First-principles data

1. ordered In0.5Al0.5Sb in P-4m2, tetragonal, -0.75% isotropic strain within the (001) plane: r2SCAN average volume per atom 32.0 Å³/atom
2. Li2TaNbO6 in R3, rhombohedral, pressure: 2.5 GPa: PET-OMat-S (machine-learned potential) average volume per atom 11.2 Å³/atom
3. SiC (carborundum) in P6_3/mmc, hexagonal: GFN1-xTB (tight binding) average volume per atom 9.6 Å³/atom; vs observed: SiC (24-layer polytype, R3m): volume 10.37 Å³/atom (diffraction)
4. B2NP in Amm2, orthorhombic: PET-OMat-S+D3(BJ) (machine-learned potential) average volume per atom 12.1 Å³/atom
5. Gd2Fe21B6 in Fm-3m: PBE+U average volume per atom 11.1 Å³/atom
6. Fe3Se4 in C2/m, -0.8% biaxial strain in the (010) plane: PBEsol average volume per atom 15.3 Å³/atom; vs observed: unstrained Fe3Se4 (C2/m): volume 17.70 Å³/atom (diffraction)
7. SnSi2 in P3m1: GFN1-xTB (tight binding) average volume per atom 25.1 Å³/atom
8. Ba2AlTaO6 in Fm-3m: MACE-MPA-0 (machine-learned potential) average volume per atom 13.0 Å³/atom
9. TlF (thallium monofluoride) in Fm-3m, cubic: PBEsol average volume per atom 21.0 Å³/atom; vs observed: TlF (Pma2): volume 20.52 Å³/atom (diffraction)
10. GaN in P63/mmc: r2SCAN average volume per atom 9.6 Å³/atom; vs observed: GaN (P63mc): volume 11.52 Å³/atom (diffraction)
11. FeCoNi in I4mm, tetragonal: EAM (force field) average volume per atom 11.2 Å³/atom
12. Rh5PtB6 in R32, -1% biaxial strain in the (0001) plane: MACE-MPA-0 (machine-learned potential) average volume per atom 10.3 Å³/atom
13. Mg2Cd2SSeTe2 in Pmm2, orthorhombic, -0.5% isotropic strain within the (001) plane: r2SCAN average volume per atom 29.7 Å³/atom
14. MnCo6Pt in P4/mmm, +2% uniaxial strain along [110]: PBEsol (remark: doubtful) average volume per atom 11.1 Å³/atom
15. SnSi2O6 in C222, orthorhombic, +4.5% isotropic strain within the (001) plane: PBEsol average volume per atom 16.7 Å³/atom
16. ordered ZnSe0.5Te0.5 in P3m1, trigonal, pressure: 8 GPa: MACE-MPA-0 (machine-learned potential) average volume per atom 23.6 Å³/atom
17. B13C2 in R-3m, at 8 GPa: PBEsol average volume per atom 7.1 Å³/atom
18. InScAlAs3 in Imm2: PBEsol average volume per atom 26.2 Å³/atom
19. ordered Sn0.1Si0.4Ge0.5 in R3m, rhombohedral, -1% isotropic strain within the (0001) plane: MACE-MPA-0 (machine-learned potential) average volume per atom 22.8 Å³/atom
20. ordered InSe0.5S0.5 in R3m, rhombohedral: vdW-DF-cx average volume per atom 27.5 Å³/atom
21. RbAgIn2Br8 in P-1, triclinic, pressure: 4 GPa: r2SCAN average volume per atom 27.8 Å³/atom
22. SrInAl2As in P3m1, trigonal: r2SCAN average volume per atom 25.8 Å³/atom
23. TiSiC2 in P63mc, -1% biaxial strain in the (0001) plane: PBEsol average volume per atom 11.4 Å³/atom
24. Li4Ni3TeO8 in R-3m, rhombohedral: PBE+U average volume per atom 9.5 Å³/atom
25. Ba2Ti2N3F3 in Cm, monoclinic: PET-MAD-S 1.6 (machine-learned potential) average volume per atom 14.5 Å³/atom
26. MgGeN2 (magnesium germanium nitride) in P3m1, trigonal, +1.5% [0001] uniaxial strain: MACE-MPA-0 (machine-learned potential) average volume per atom 12.6 Å³/atom
27. B2 ScAl in Pm-3m, cubic: PBE average volume per atom 19.3 Å³/atom
28. CoB in Pnma, -2.4% uniaxial strain along [010]: PBE average volume per atom 7.7 Å³/atom; vs observed: unstrained CoB (Pnma): volume 7.86 Å³/atom (diffraction)
29. BiTe in Fm-3m: AM05 average volume per atom 32.8 Å³/atom; vs observed: volume 33.85 Å³/atom (diffraction)
30. LuTaO4 (lutetium orthotantalate) in Cmmm, orthorhombic: LAK average volume per atom 13.1 Å³/atom; vs observed: LuTaO4 (P2/c): volume 11.92 Å³/atom (diffraction)
31. GeScSbTe4 in R3m, rhombohedral, +0.8% isotropic strain within the (0001) plane: rev-vdW-DF2 average volume per atom 30.2 Å³/atom
32. Bi2S3 (bismuth sulphide) in R-3m, rhombohedral, +1.5% isotropic strain within the (0001) plane: optB88-vdW average volume per atom 27.3 Å³/atom; vs observed: unstrained Bi2S3 (Pnma): volume 25.35 Å³/atom (diffraction)